TlInP2Se6 (R-3, no. 148) / HSE06 / calculated least direct gap 1.45 eV
KCrSCl2 (P4/mmm, no. 123) / HSE06 / calculated band gap 0.0 eV
Na6Si2O6(O2) (P1, no. 1), compare: mixture / RPBE against the same mixture / energy in RPBE above the mixture of its competing phases 79 meV per atom
barium nitride hydride (R-3m, no. 166) / r2SCAN / magnetic moment 0.0 μB per atom
Li2V(PO4)F2 (C2, no. 5), element: Li / r²SCAN+U / mean binding energy of the Li 4.32 eV per atom / mean voltage for removing all the Li 4.32 V / swelling with the Li, against the emptied crystal 11.3 % / energy above rivals with all the Li removed 80 meV per atom / specific energy as a cathode for Li 1169 Wh/kg
Mg2TeS (Pna21) / PBE / density 3.07 g/cm³ / energy above competing phases 24 meV/atom / cohesive energy 3.26 eV/atom
Sn2IF3 (P-3m1, no. 164) / HSE06 / formation energy -1.9 eV per atom
Au3Mo2F20 (P4/m) / r²SCAN+U / volume 24 Å³ per atom
cesium tin bromide (P21/c, no. 14) / r²SCAN+rVV10 / density 4.30 g/cm³ / energy above competing phases 0 meV/atom / cohesive energy 3.09 eV/atom
Ba2Fe2Al2H13 (P3m1, no. 156) / r2SCAN / volume 10 Å³ per atom
Nb2W3S2 (I4/mmm, no. 139) / r²SCAN+rVV10 / formation energy -0.5 eV per atom
KNaZnSn (Pmmn, no. 59) / r²SCAN+rVV10 / formation energy -0.2 eV per atom
Ba2Mn2Sb2O (P63/mmc, no. 194) / r²SCAN+rVV10 / volume 27 Å³ per atom; vs observed: volume 27.50 Å³/atom (diffraction)
lanthanum(III) selenide (Pnma, no. 62) / HSE06 / formation energy -2.3 eV per atom; vs observed: La2Se3 (I-43d): formation enthalpy -933.5 kJ/mol, or -1.935 eV/atom
Tl3Ca2La3S8 (R-3m, no. 166) / r2SCAN / calculated least direct gap 2.29 eV
Ir3Ge7-type molybdenum antimonide / r²SCAN+D4 / density 8.59 g/cm³ / energy above competing phases -6 meV/atom / states at Fermi level 0.89 per eV per atom